DFT results

r²SCAN predicts that YCu2 in Imma, No. 74 has a calculated electronic band gap of 0.00 eV. Experimentally, YCu2 (Imma) has a band gap of 0 eV (a metal, no gap).

HSE06 with spin-orbit coupling gives K2PoO3 in P6_3, No. 173 a calculated electronic band gap of 4.36 eV.

GW (G₀W₀@r²SCAN) gives Cs2Se in Pbca, No. 61 (start: r²SCAN) a calculated electronic band gap of 3.47 eV.

HSE06 gives CaIn2S4 in P-3m1, No. 164 a calculated electronic band gap of 1.59 eV. In the lab, CaIn2S4 (Fd-3m) shows an optical gap of 2.03 eV (powder, direct, hydrothermal microspheres, UV-Vis DRS Tauc plot).

HSE06 predicts that Tl3CdSbO5 in P-1, No. 2 has a calculated electronic band gap of 2.44 eV.

PBE gives Rb3TlO3 in C2/m, No. 12 a calculated electronic band gap of 1.43 eV.

HSE06 predicts that Lu3O4Cl in P4/mmm has a calculated electronic band gap of 2.24 eV.

r²SCAN+rVV10 predicts that CsNi2Se2 in I4/mmm, No. 139 has a calculated electronic band gap of 0.00 eV. In the lab, it shows a band gap of 0 eV (metallic, no gap).

PBE predicts that Ta3W4Al in Imm2, No. 44 has a calculated electronic band gap of 0.00 eV.

PBE predicts that LiCuAl2 in Cmcm, No. 63 has a calculated electronic band gap of 0.00 eV.

PBE predicts that Ca2ScRh3 in R-3m has a calculated electronic band gap of 0.00 eV.

r²SCAN gives Pb2BrClF2 in P4/nmm (no spin) a calculated electronic band gap of 3.21 eV.

r²SCAN+rVV10 gives Nb5Se2 in I4/mmm a calculated electronic band gap of 0.00 eV.

r²SCAN0 gives Cs2SiF6 in P-3m1, No. 164 a calculated electronic band gap of 10.87 eV.

HSE06 gives Ca2CdSb2 in Cmc21 a calculated electronic band gap of 0.96 eV.

HSE06 gives KNaIn2Te4 in I422 a calculated electronic band gap of 1.55 eV.

r²SCAN predicts that Na2CdO2 in Pccn, No. 56 has a calculated electronic band gap of 1.35 eV.

DD-r²SCANH predicts that KLiP2S6 in P1, No. 1 has a calculated electronic band gap of 4.31 eV.

PBE predicts that La4Zr3O12 in P-1, No. 2 has a calculated electronic band gap of 3.88 eV.

HSE06 predicts that CsTlF3 in Fm-3m, No. 225 has a calculated electronic band gap of 3.73 eV.

HSE06 gives La2SnSe4 in I-42d a calculated electronic band gap of 1.94 eV.

HSE06 gives LiErS2 in R-3m (remark: 4f levels left out) a calculated electronic band gap of 2.78 eV.

HSEsol gives TlAlI4 in P21/c a calculated electronic band gap of 4.25 eV.

r²SCAN+rVV10 gives orthorhombic MnCoSi in Pnma, No. 62 a calculated electronic band gap of 0.00 eV.

rev-vdW-DF2 predicts that NiAs-type CuSn in P6_3/mmc, No. 194 has a calculated electronic band gap of 0.00 eV.

HSE06 gives InOBr in Pmmn, No. 59 a calculated electronic band gap of 3.19 eV.

HSE06 gives ScSbO4 in I-4m2, No. 119 a calculated electronic band gap of 4.56 eV.

r²SCAN+rVV10 predicts that RbP2ON3 in P2_1, No. 4 has a calculated electronic band gap of 4.75 eV.

HSE06 predicts that BaMg5Bi4 in P-3m1, No. 164 has a calculated electronic band gap of 0.58 eV.

r²SCAN predicts that Li3Co2Si2 in R-3m, No. 166 has a calculated electronic band gap of 0.00 eV.

r²SCAN predicts that MnCoSb2 in P-3m1, No. 164 has a calculated electronic band gap of 0.00 eV.

HSE06 gives GeRuO4 in I41md a calculated electronic band gap of 1.96 eV.